When KLuO2 (space group R-3m) is calculated with a calculation of effective masses (r²SCAN on HSE06's structure, without spin-orbit coupling), the smallest principal effective mass of holes is 1.18 m0, the maximum eigenvalue of the hole effective-mass tensor is 11.78 m0, the separation ΔE between the top valence band and the next lower band at the hole band edge is 0.00 eV, the smallest splitting between the lowest and next conduction bands near the conduction band minimum is 2.00 eV and the closest approach in energy of the top valence band to the next lower band around the VBM is 0.00 eV. When L10 PtHg is calculated with r2SCAN, the cell volume per atom is 17.6 Å^3/atom. In the lab, PtHg (P4/mmm) shows a volume of 16.88 Å³/atom (diffraction). We ran BEEF-vdW on YAgZnP2 (space group P3m1) and found that its formation enthalpy is -0.67 eV/atom. We ran PBEsol, quasi-harmonic to first order on indium monotelluride (InTe) (space group Fm-3m) and found that its αL (directional mean, 300 K, PBEsol) is 20.1 10⁻⁶/K, its average Grüneisen parameter at 300 K (PBEsol) is 2.01 and its isochoric thermal pressure coefficient at 300 K calculated with the PBEsol functional is 2.84 MPa/K.